First-principles data

[DFT-PBEsol] LaNi2C4 (I41/amd): atomic volume = 10.9 Å^3/atom
[PET-OMAD-S (machine-learned potential)] beta-Mg2SiO4, +3.6% (001) biaxial strain: atomic volume = 10.1 Å^3/atom; vs experiment: unstrained Mg2SiO4 (Imma): volume = 9.61 Å³/atom (diffraction)
[DFT-PBEsol] GdCo2Ge2 (I4/mmm), +3% shear strain between [001] and [100]: net magnetization = 0.00 μ_B/atom
[HSE12s] AgGaSe2O8 (C2/m): calculated band-gap energy = 3.71 eV
[DFT (r2SCAN)] CrZr6As2 (P-62m, #189), 20 GPa: DOS within ~0.2 eV of EF = 0.649 states/eV per atom
[DFT (r2SCAN)] Sn2Li2La3 (Immm, #71), in the unit cell of La3Zn2Sn2: calculated band-gap energy = 0.00 eV
[hybrid DFT (HSE06)] FeRuBa2O6 (Fm-3m, #225): calculated band-gap energy = 1.39 eV
[vdW-DF] CS2 (P42/mnm, #136), +0.75% (001) biaxial strain: atomic volume = 27.3 Å^3/atom
[PET-OMAD-S (machine-learned potential)] PtReHf2 (P4/mmm, #123): C44 = 87.50 GPa, Poisson's ratio (Hill) = 0.310, polycrystalline P-wave velocity = 4.166 km s⁻¹, transverse acoustic velocity vT in polycrystalline form = 2.188 km s⁻¹, Debye characteristic temperature from elastic data = 281.3 K
[rVV10] 1T-NbSe2 (P-3m1), -2.4% uniaxial strain along [1-100]: atomic volume = 22.3 Å^3/atom; vs experiment: unstrained NbSe2 (P-6m2): volume = 21.56 Å³/atom (diffraction)
[DFT (r2SCAN)] Na4In4Po3Te (Cm): average distance from the Na site to its 8 nearest neighbors = 3.446 angstrom
[PET-OMat-S (machine-learned potential)] RhCo2Fe (Pmm2, #25) (remark: not the ground state): E_form = 0.04 eV atom⁻¹
[HSE06+D3(BJ)] CuO2F (C2221, #20), -3% (001) biaxial strain (remark: doubtful): calculated lowest direct band-gap energy E_dir = 0.823 eV
[SevenNet-0 (machine-learned potential)] WHf6Si (Pm-3, #200): bulk modulus K = 127 GPa
[DFT (r2SCAN)] Mo4Cr2Ta3 (P-3m1, #164): density = 12.31 g/cm³, mean nearest-neighbor separation = 2.667 angstrom, a-axis length = 4.448 angstrom, length of lattice vector c = 8.115 angstrom, average distance from the Cr site to its 14 nearest neighbors = 2.895 angstrom
[DFT (LDA)] Hf2Ge (I4/mcm), +1.6% biaxial strain in the (110) plane (remark: doubtful): DOS within ~0.2 eV of EF = 0.415 states/eV per atom
[DFT (r2SCAN)] GaScY6N8 (P2/m, #10), +3% equibiaxial strain in (001), other strain components zero: average electron effective mass = 0.27 m_0
[r2SCAN+rVV10] InLaBi2O6 (R3, #146): median photon energy hν for optical transitions = 6.651 eV
[MACE-MPA-0 (machine-learned potential)] AuZnSb (P63mc, #186): atomic volume = 22.5 Å^3/atom
[vdW-DF-cx] SrFeN2 (Cmce), +2.25% biaxial strain in the (100) plane: DOS within ~0.4 eV of EF = 0.617 states/eV per atom
[PBEsol+SOC] CsUZrTe5 (Pmma) (remark: doubtful): net magnetization = 0.17 μ_B/atom
[TPSS] Fe2YGeP (I4mm, #107), [110] axis strained uniaxially by -1.2%: calculated band-gap energy = 0.00 eV
[v2-sregTM] LaCaSe2 (P4/mmm, #123), -1.5% (001) biaxial strain: DOS within ~0.2 eV of EF = 0.338 states/eV per atom, average band velocity magnitude at EF = 7.164 10⁵ m/s
[MACE-MPA-0+D3(BJ) (machine-learned potential)] BaP2O4H4 (Ccce, #68), [001] axis strained uniaxially by -1%: atomic volume = 13.6 Å^3/atom; vs experiment: unstrained BaP2O4H4 (Ccce): volume = 13.64 Å³/atom (296 K, diffraction)
[DFT (r2SCAN)] Al3Cu2 (I4/mmm, #139): density = 5.013 g/cm³, mean nearest-neighbor separation = 2.605 angstrom, a-axis length = 2.741 angstrom, length of lattice vector c = 18.34 angstrom, average distance from the Cu site to its 8 nearest neighbors = 2.606 angstrom
[DFT-PBEsol] Rh2MgCaSi2 (P-3m1, #164): E_form = -0.75 eV atom⁻¹
[rev-vdW-DF2] As2Ga2S3Te3 (R3m), +1% biaxial strain in the (0001) plane, other dimensions held: strain energy per atom = 1.648 meV per atom, mean biaxial stress (tension positive) = 1.174 GPa
[DFT-PBEsol] ordered Ga0.5Al0.5As (P3m1, #156): atomic volume = 22.8 Å^3/atom
[TASK] BaCdSn2O6 (R32): average electron effective mass = 0.24 m_0
[DFT-PBEsol] K2Sb2SSe3 (P1, #1), 4 GPa: calculated band-gap energy = 0.47 eV
[HSE06+D3(BJ)] SnTaZrS6 (Cm, #8), -0.5% (001) biaxial strain: calculated band-gap energy = 0.00 eV
[SevenNet-l3i5 (machine-learned potential)] Zn2SiO4 (I-42d), at 2.5 GPa: atomic volume = 11.6 Å^3/atom; vs experiment: Zn2SiO4 (R-3) at ambient pressure: volume = 12.52 Å³/atom (diffraction)